Task: estimate the HSE06 result for hexagonal strontium hexagallate in P6₃mc.
Answer: computed band gap E_g 3.98 eV

Task: estimate the vdW-DF3-opt2 result for orthorhombic SnBa₂ in Pnma.
Answer: theoretical density 5.16 g cm⁻³, energy relative to competing phases -53 meV per atom and Fermi-level density of states 0.02 per eV per atom

Measurements on Zn2Mg (P63/mmc) find a formation enthalpy of -32.7 kJ/mol (298 K, tin solution calorimetry).
Q: What does r2SCAN give for C15 Zn₂Mg in Fd3̄m?
A: The formation energy from the elements is -0.15 eV/atom.

Task: estimate the r2SCAN+rVV10 result for triclinic SnK₂Se₃ in P1̄.
Answer: lattice contribution to the thermal conductivity at 300 K, maximized over direction (Boltzmann equation, r2SCAN functional) 0.81 W/m·K

Task: estimate the DD-RSH-CAM with spin-orbit coupling result for monoclinic SbS₂ in P2₁.
Answer: computed excess of the smallest direct bandgap over the fundamental bandgap at the DD-RSH-CAM level 0.07 eV

Task: estimate the a fit to the RPA's screening (on r2SCAN's bands) result for wurtzite-stannite CdCu₂SiS₄.
Answer: screening wavenumber 1.30 Å⁻¹

Task: estimate the r2SCAN, for the best-conducting or the mean polarisation result for hexagonal Be₂Mn in P6₃/mmc (remark: above a zero of ε1 at 0.17 eV that is too damped to count).
Answer: lowest plasmon energy (best-conducting or mean polarization) 20.55 eV

Task: estimate the r2SCAN+D4 result for the (011) surface of AcSiSe3 in P21/c.
Answer: surface formation energy 0.51 J m⁻²

Task: estimate the perturbation theory (r2SCAN) result for 1T-stannic selenide.
Answer: electronic dielectric constant supplied to AMSET 9.2

Task: estimate the r2SCAN result for AgGaTe2 in I-42d.
Answer: energy of the next band above the CBM at the same k-point, relative to the CBM 1.49 eV, smallest energy separation to the next band among states near the valence band maximum 0.10 eV, lowest hole effective mass in any crystal direction 0.27 m_0, effective hole mass m_h* along the direction of largest mass 0.54 m_0, magnitude of the exchange splitting of the valence band edge 0.00 eV and energy separation to the next band at the valence band maximum 0.17 eV

Q: What does HSE06 give for HgBe2Se3 in Cc?
A: The cell volume per atom is 20.4 Å3/atom.

Task: estimate the r2SCAN result for monoclinic Y₄C₇ in P2₁/c.
Answer: theoretical density 4.59 g cm⁻³, energy relative to competing phases -40 meV per atom and E_coh per atom 6.79 eV/atom

Q: What does r2SCAN give for Ti2ON in P4/mmm?
A: The cell volume per atom is 9.6 Å3/atom.

Q: What does HSE06 give for CaGeO3 perovskite in Pnma?
A: The computed band gap E_g is 3.98 eV.

Task: estimate the r2SCAN result for monoclinic Ag₅LaBa₂S₆ in C2/m.
Answer: net spin moment 0.00 μB per atom

Task: estimate the r2SCAN result for the (0 1 0) face of monoclinic Al₁₀MgO₁₆ in Cm.
Answer: surface formation energy 1.85 J m⁻²

Task: estimate the HSE06 result for tetragonal strontium dioxide in I4/mmm.
Answer: computed band gap E_g 4.68 eV

In experiments on SrVO3 (Pm-3m), the volume is 11.32 Å³/atom (diffraction).
Q: What does r2SCAN+U give for cubic SrVO3 in Pm-3m?
A: The cell volume per atom is 11.4 Å3/atom.

Q: What does an optimally tuned hybrid with spin-orbit coupling give for Zr3GeO8 in I-42m?
A: The computed band gap E_g is 6.26 eV.

Task: estimate the r2SCAN result for monoclinic Au₅Ba₇ in C2/m.
Answer: cell volume per atom 40.7 Å3/atom

Task: estimate the DD-r2SCANH with spin-orbit coupling result for orthorhombic La₄O₄Se₂S in Amm2.
Answer: computed band gap E_g 2.75 eV

Q: What does r2SCAN+U with independent particles and r2SCAN+U's gap, at long wavelengths give for ZnMnFe4O8 in F-43m?
A: The static birefringence Δn (IPA) is 0.000 and the static refractive index in the independent-particle approximation is 2.34.

Q: What does r2SCAN give for the (2 1 1) face of cubic Sn₇Ru₃ in Im3̄m?
A: The surface formation energy is 1.08 J m⁻².

Q: What does r2SCAN+U give for Ba3Mn2O8 in R-3m?
A: The MFP above which phonons contribute half of κ_L at 300 K from the Boltzmann transport equation with r²SCAN+U is 2.4 nm and the four-phonon contribution to the total scattering rate of heat-carrying phonons at 300 K (BTE, r2SCAN+U) is 35.0 %.

Task: estimate the r2SCAN result for μ-Fe₆Ta₇.
Answer: bulk modulus K 202 GPa

Q: What does G₀W₀@r2SCAN (with r2SCAN's spin-orbit coupling added) give for BaSb2O(BO3)2 in P63/m?
A: The computed smallest direct gap from G0W0 with spin-orbit coupling is 4.59 eV and the computed energy of the minimum direct gap above E_g in G₀W₀ with SO coupling is 0.02 eV.

Q: What does Ziman's formula (on r2SCAN's electron-phonon coupling, with PBEsol's spin-orbit correction) give for hexagonal BiInPt₂ in P6̄m2?
A: The temperature coefficient of the phonon-limited resistivity at 300 K (r2SCAN, with any spin-orbit correction) is 0.343 % per K.

Task: estimate the r2SCAN result for orthorhombic Ti₂CaN₃ in Immm.
Answer: shear modulus G 103 GPa and E-modulus 259 GPa

Q: What does HSE06 give for wolframite-type scandium orthotantalate in P2/c?
A: The computed min. direct gap is 5.81 eV and the computed energy gap including spin-orbit interaction is 5.80 eV.

Q: What does HSE06 give for columbite-type magnesium metavanadate?
A: The computed band gap E_g is 3.56 eV.

Task: estimate the r2SCAN result for the (1 1 0) face of layered perovskite MoSr₂O₄ in I4/mmm.
Answer: surface formation energy 1.10 J m⁻²

Task: estimate the r2SCANh result for rhombohedral Ta₄Rb₂O₁₁ in R3̄c.
Answer: net spin moment 0.00 μB per atom